DFT-PBE gives CoNi2Pd (Cmmm) a formation energy per atom of 0.07 eV per atom.
DFT (LDA) predicts that ordered Ge0.625Sn0.375 (Pmm2) has a formation energy per atom of 0.05 eV per atom.
DFT-PBE predicts that ordered CrSe0.5Te0.5 (P-6m2) has a formation energy per atom of -0.14 eV per atom.
DFT (r2SCAN) predicts that ordered Hf0.5Ti0.5O2 (P-4m2) has a formation energy per atom of -3.51 eV per atom. When HfTiO4 (orthorhombic alpha-PbO2 type, disordered, Pbcn) is measured, the formation enthalpy is -2034 kJ/mol (powder, 298 K, oxide-melt solution calorimetry with tabulated oxide enthalpies).
DFT (LDA) gives Sn2SiC (P-6m2) a formation energy per atom of 1.48 eV per atom.
SevenNet-0 (machine-learned potential) predicts that Hf8C3N3 (C2/m) (C2/m-type order, 67% pairs of dissimilar atoms) has a formation energy per atom of -1.22 eV per atom.
DFT-PBEsol predicts that ordered CoGe0.125Si0.875 (R3) has a formation energy per atom of -0.67 eV per atom.
rev-vdW-DF2 gives PbSiCSn (P3m1) a formation energy per atom of 0.31 eV per atom.
MACE-MPA-0 (machine-learned potential) predicts that K4BiAsCl12 (R-3m) has a formation energy per atom of -1.41 eV per atom.
DFT-PBE gives CoPtNi2 (P4mm) a formation energy per atom of -0.02 eV per atom.
RPBE predicts that PtRhCo2 (R-3m) (remark: doubtful: it includes the strain energy of another functional's geometry) has a formation energy per atom of 0.05 eV per atom.
r²SCAN+D3(BJ) predicts that In2Sb2SeTe5 (R3m) (remark: doubtful: it includes the strain energy of another functional's geometry) has a formation energy per atom of -0.28 eV per atom.
DFT-PBEsol predicts that AgZn2GaS4 (Pmn2_1) has a formation energy per atom of -0.67 eV per atom.
MS2 gives LiNbSe3 (C2/c) (remark: doubtful: it includes the strain energy of another functional's geometry) a formation energy per atom of -0.78 eV per atom.
DFT (LDA) gives HgCdSeTe (R3m) a formation energy per atom of -0.31 eV per atom.
DFT-PBE predicts that Li4AuInSn2 (R-3m) has a formation energy per atom of -0.38 eV per atom.